DFT-PBE run on TaSbO5 (space group I4mm, tetragonal) finished: formation enthalpy = -1.70 eV atom⁻¹
GLLB-SC run on BiSnSbS4, sheet finished: electron effective mass m* = 0.20 m₀
PBE+D3 run on Mg3Al2O6 (space group R3m, rhombohedral), +0.8% (0001) biaxial strain (remark: doubtful) finished: hole effective mass (harmonic mean over directions) = 2.518 m₀
PET-OMat-S (machine-learned potential) run on cubic trivanadium silicide (remark: without LO-TO splitting) finished: highest phonon wavenumber at q = 0 (without LO–TO splitting) = 337 cm-1
DFT-PBEsol run on ZnCdIn4Se8 (space group C2), +1% uniaxial strain along [001] finished: cell volume per atom = 27.5 A^3/atom
rigid-ion Morse (force field) run on TiSiO4 (titanium orthosilicate) (space group Cmmm, orthorhombic) (remark: without LO-TO splitting) finished: highest phonon wavenumber at q = 0 (without LO–TO splitting) = 953 cm-1
HSE06@PBE run on Rb2PtC2 (space group P-3m1, trigonal) finished: computed min. direct gap = 1.852 eV
LAK run on HfWTi2Si4 (space group Pm, monoclinic) finished: DOS near E_F (about ±0.2 eV) = 0.469 states/eV per atom
GW (G0W0 from PBE) run on Mg4SeTe3 (space group P3m1, trigonal), +1% (0001) biaxial strain finished: computed min. direct gap = 3.163 eV
CHGNet 0.3.0 (machine-learned potential) run on diamond (carbon) finished: B_0 = 318 GPa; vs lab value: bulk modulus = 442 GPa (cubic, 298 K)
DFT-PBEsol run on Ta2NbN3 (space group Imm2, orthorhombic) finished: DOS near E_F (about ±0.4 eV) = 0.082 states/eV per atom
vdW-DF-cx run on GaS (gallium monosulfide) (space group R-3m, rhombohedral) finished: computed electronic band gap = 1.52 eV; vs lab value: GaS (3-layer polytype, R-3m): band gap = 2.55 eV (film, room-temperature photoluminescence)
GW (G0W0 from PBE) run on NaAuBr2 (space group R-3m, rhombohedral) finished: computed electronic band gap = 2.05 eV
DFT-PBEsol run on hcp elemental tantalum (space group P6_3/mmc, hexagonal) finished: DOS near E_F (about ±0.2 eV) = 1.294 states/eV per atom
DFT-PBEsol run on layered LiCoO2 (space group R-3m), -1.5% biaxial strain in the (11-20) plane (remark: without LO-TO splitting) finished: highest phonon wavenumber at q = 0 (without LO–TO splitting) = 599 cm-1; vs lab value: unstrained LiCoO2 (rhombohedral layered, R-3m): highest zone-centre phonon = 595 cm⁻¹ (Raman spectroscopy)
PBE0@PBE run on Ga4TeSe3 (space group P3m1, trigonal), uniaxial strain ε = -2.4% along [11-20] finished: computed min. direct gap = 1.896 eV